Q: What does LAK give for L12 ZrRh₃?
A: The sound velocity, longitudinal is 5.65 km s⁻¹, the transverse elastic wave velocity is 3.15 km s⁻¹ and the Debye temperature (ΘD) is 412 K.
Experimentally, it has a Debye temperature of 436 K (calorimetric).

Q: What does r2SCAN0 give for rock-salt HfN [Fm-3m]?
A: The mean atomic volume is 11.5 Å³/atom.
In the lab, it shows a volume of 11.53 Å³/atom (diffraction).